Simulation summary

With revTPSS, we obtain for rock salt CdO an atomic volume of 13.2 A^3/atom. In the lab, it shows a volume of 12.94 Å³/atom (diffraction).
With rev-vdW-DF2, we obtain for tetragonal CHN (at 4 GPa) an atomic volume of 9.9 A^3/atom.